| formula | space group | system | lab value | method | remark | result |
|---|---|---|---|---|---|---|
| (311) CdLi surface | Fd-3m, no. 227 | t_film = 7.8 Å | - | BLYP | doubtful: it includes the strain energy of another functional's geometry | surface formation energy 0.39 J/m^2 |
| Sn4S5Se3 | Pm, no. 6 | nanosheet, 2-layer stack | - | DFT-LDA | doubtful | conduction band minimum below the vacuum level 5.53 eV |
| SnSi3 | R3m | P substituting for Si (next to 3 Si and 1 Sn), under +3% of biaxial strain in the (0001) plane ({111} on the underlying cubic axes), 1 in 21 | - | DFT-LDA | doubtful | total spin magnetic moment of the cell 0.000 μ_B; largest single-site spin moment (m_max) 0.000 μ_B |
| NbTa5C3 | P1, no. 1 | neutral tantalum vacancy (V_Ta) (site 2 of 5), pure-element reservoirs, 36-atom supercell | - | MACE-MPA-0 (machine-learned potential) | - | energy of formation 4.39 eV |
| MoWGeSi3 | Amm2, no. 38 | - | - | PET-OMat-S (machine-learned potential) | - | formation energy per atom -0.29 eV atom⁻¹ |
| β-gallium selenide | - | - | GaSe (phase not stated): formation enthalpy = -38 kcal/mol (298 K) | r2SCAN meta-GGA | doubtful: it includes the strain energy of another functional's geometry | formation energy per atom -0.69 eV atom⁻¹ |
| TlSbSn2O6 | Amm2 | (010) surface, 5.8 Å film | - | DFT (PBEsol) | - | surface formation energy 0.51 J/m^2 |
| Zn3MgO4 | Pm, no. 6 | - | Zn3MgO4 (alloy, P63mc): band gap = 3.83 eV (film, optical absorption) | mBJ | - | calculated electronic band gap 3.10 eV |
| zinc-blende AlP | F-43m | (110) surface, 3.9 Å film | - | DFT (PBE) | - | surface formation energy 0.71 J/m^2 |
| (001) TiHf3O8 surface | Immm, no. 71 | t_film = 10.0 Å | - | LDA+U | doubtful: it includes the strain energy of another functional's geometry | surface formation energy 1.35 J/m^2 |
| (11-20) ZnCdS2 surface | R3m, no. 160 | t_film = 8.0 Å | - | HSE06@PBE | - | calculated electronic band gap 2.92 eV |
| Ta3C2Si | P63/mmc, no. 194 | substitutional boron on the carbon site (B_C), dopant: B, 6.25% | - | DFT (PBEsol) | - | N(E) within ~0.4 eV of EF 0.423 states/eV per atom |